DFT results

DFT-PBE gives the half-Heusler MnNiAs (110) surface (8.0 Å film) a net magnetization of 1.3 μB per atom.
TPSS gives Pb2SSe (P4/mmm) (remark: doubtful: it includes the strain energy of another functional's geometry) a formation energy of -0.6 eV atom⁻¹.
DFT (LDA) predicts that the TaV (100) surface (Cmmm, No. 65) (4.8 Å film) has a density of electronic states g(E) within roughly 0.2 eV on either side of the Fermi level of 1.010 states/eV per atom.
PET-MAD-S 1.6 (machine-learned potential) gives a neutral Si vacancy in wurtzite SiGe (P63mc) (36-atom cell, Ge-rich) a formation energy E_f of 3.1 eV.
DFT-r2SCAN predicts that KBa4Sb3O (I4/mcm, No. 140) has an a-axis length of 8.905 Å and a unit-cell parameter c of 16.68 Å. Experiment gives it a = 8.824, c = 16.594 Å.
r2SCAN+D4 predicts that Cd2ZnS3 (C2, No. 5) (remark: doubtful: it includes the strain energy of another functional's geometry) has a formation energy of -0.9 eV atom⁻¹.
MACE-MPA-0 (machine-learned potential) gives Ta3Si2Ge4 (C2, No. 5) an incompressibility of 202 GPa.
DFT-PBE predicts that the SnSi5 (11-20) surface (P3m1, No. 156) (8.0 Å film, hydrogen-capped) has an electron affinity of 3.5 eV.